pyroxene SrMnGe2O6: theory against experiment

Band gap: calculated: HSE06 2.95 eV; r2SCAN+U+rVV10 1.89 eV; r2SCAN+U 1.97 eV | experiment: 3.39 eV (powder, diffuse reflectance)